{"formula": "OsAlO4", "sg": "No. 14", "xc": "r2SCAN meta-GGA", "maximum local moment m_max [μB]": 0.81, "Js [T]": 0.00, "energy by which FM order is favored over the best competing order [meV per magnetic atom]": -103}
{"formula": "IrNiMoSi2", "sg": "No. 2", "xc": "r2SCAN meta-GGA", "maximum local moment m_max [μB]": 0.26, "Js [T]": 0.00, "abs(P(EF)) [%]": 0.00, "energy by which FM order is favored over the best competing order [meV per magnetic atom]": -5}
{"formula": "MnFe2", "sg": "I4/mmm", "xc": "r2SCAN meta-GGA", "maximum local moment m_max [μB]": 3.25, "Js [T]": 0.00, "abs(P(EF)) [%]": 0.00, "energy by which FM order is favored over the best competing order [meV per magnetic atom]": -31}
{"formula": "GeRuO4", "sg": "No. 14", "xc": "r2SCAN meta-GGA", "maximum local moment m_max [μB]": 0.99, "Js [T]": 0.00, "energy by which FM order is favored over the best competing order [meV per magnetic atom]": -185}
{"formula": "tetragonal FeS", "measured": "FeS (P-62c): ordered moment 3.21 μB (for Fe)", "xc": "r2SCAN meta-GGA", "maximum local moment m_max [μB]": 2.95, "Js [T]": 0.00, "energy by which FM order is favored over the best competing order [meV per magnetic atom]": -359}
{"formula": "VBi2O4", "sg": "No. 10", "xc": "r2SCAN+U+rVV10", "remark": "the magnetic order is undecided", "maximum local moment m_max [μB]": 1.81, "Js [T]": 0.14, "abs(P(EF)) [%]": 8, "energy by which FM order is favored over the best competing order [meV per magnetic atom]": -14}
{"formula": "TiGa3O6", "sg": "No. 5", "xc": "r2SCAN+U", "maximum local moment m_max [μB]": 0.68, "Js [T]": 0.00, "energy by which FM order is favored over the best competing order [meV per magnetic atom]": -6}
{"formula": "TcKO3", "sg": "No. 221", "xc": "r2SCAN meta-GGA", "maximum local moment m_max [μB]": 0.70, "Js [T]": 0.00, "abs(P(EF)) [%]": 0.00, "energy by which FM order is favored over the best competing order [meV per magnetic atom]": -33}
{"formula": "Co2Rb6O7", "sg": "No. 14", "xc": "r2SCAN meta-GGA", "maximum local moment m_max [μB]": 2.85, "Js [T]": 0.00, "energy by which FM order is favored over the best competing order [meV per magnetic atom]": -180}
{"formula": "GeRu2O6", "sg": "No. 14", "xc": "r2SCAN meta-GGA", "maximum local moment m_max [μB]": 0.90, "Js [T]": 0.00, "abs(P(EF)) [%]": 0.00}
{"formula": "SnCuTi2", "sg": "No. 194", "xc": "r2SCAN meta-GGA", "remark": "the magnetic order is undecided", "maximum local moment m_max [μB]": 0.80, "Js [T]": 0.05, "abs(P(EF)) [%]": 8, "energy by which FM order is favored over the best competing order [meV per magnetic atom]": -1}
{"formula": "AuFeSi2", "sg": "No. 4", "xc": "r2SCAN meta-GGA", "remark": "the magnetic order is undecided", "maximum local moment m_max [μB]": 1.18, "Js [T]": 0.00, "abs(P(EF)) [%]": 0.00, "energy by which FM order is favored over the best competing order [meV per magnetic atom]": -1}
{"formula": "VCu3O6", "sg": "No. 2", "xc": "r2SCAN+rVV10", "maximum local moment m_max [μB]": 0.62, "Js [T]": 0.00, "energy by which FM order is favored over the best competing order [meV per magnetic atom]": -9}
{"formula": "IrPt2O6", "sg": "No. 31", "xc": "r2SCAN meta-GGA", "remark": "the magnetic order is undecided", "maximum local moment m_max [μB]": 0.30, "Js [T]": 0.09, "abs(P(EF)) [%]": 22, "energy by which FM order is favored over the best competing order [meV per magnetic atom]": -0.2}
{"formula": "NbScNi2O6", "sg": "No. 14", "xc": "r2SCAN+U", "maximum local moment m_max [μB]": 1.67, "Js [T]": 0.00, "energy by which FM order is favored over the best competing order [meV per magnetic atom]": -30}
{"formula": "Ag3CsF9", "sg": "No. 191", "xc": "r2SCAN meta-GGA", "maximum local moment m_max [μB]": 0.40, "Js [T]": 0.00, "abs(P(EF)) [%]": 0.00, "energy by which FM order is favored over the best competing order [meV per magnetic atom]": -11}
{"formula": "NiZnSb2S5", "sg": "No. 57", "xc": "r2SCAN+rVV10", "maximum local moment m_max [μB]": 1.18, "Js [T]": 0.00, "energy by which FM order is favored over the best competing order [meV per magnetic atom]": -84}
{"formula": "FeAl2O4", "sg": "I41/amd", "xc": "r2SCAN+U+rVV10", "maximum local moment m_max [μB]": 3.31, "Js [T]": 0.00, "energy by which FM order is favored over the best competing order [meV per magnetic atom]": -16}
{"formula": "Ti15CrGa8", "sg": "P-6m2", "xc": "r2SCAN meta-GGA", "maximum local moment m_max [μB]": 2.99, "Js [T]": 0.05, "abs(P(EF)) [%]": 8, "energy by which FM order is favored over the best competing order [meV per magnetic atom]": 99}
{"formula": "Ti4ScLuLi8Te13", "sg": "No. 156", "xc": "r2SCAN meta-GGA", "remark": "the magnetic order is undecided", "maximum local moment m_max [μB]": 1.13, "abs(P(EF)) [%]": 96}
{"formula": "MnCo2Ir", "sg": "P4mm", "xc": "r2SCAN meta-GGA", "maximum local moment m_max [μB]": 3.62, "Js [T]": 0.95, "abs(P(EF)) [%]": 28, "energy by which FM order is favored over the best competing order [meV per magnetic atom]": -21}
{"formula": "Ag3V4Ba3", "sg": "No. 11", "xc": "r2SCAN meta-GGA", "remark": "the magnetic order is undecided", "maximum local moment m_max [μB]": 1.64, "Js [T]": 0.15, "abs(P(EF)) [%]": 3}
{"formula": "VMgSiO4", "sg": "No. 74", "xc": "HSE06 hybrid DFT", "maximum local moment m_max [μB]": 2.13, "Js [T]": 0.00, "energy by which FM order is favored over the best competing order [meV per magnetic atom]": -249}
{"formula": "TaVWCrAgAl", "sg": "P4/nmm", "xc": "r2SCAN meta-GGA", "remark": "the magnetic order is undecided", "maximum local moment m_max [μB]": 1.57, "Js [T]": 0.00, "abs(P(EF)) [%]": 0.00, "energy by which FM order is favored over the best competing order [meV per magnetic atom]": -59}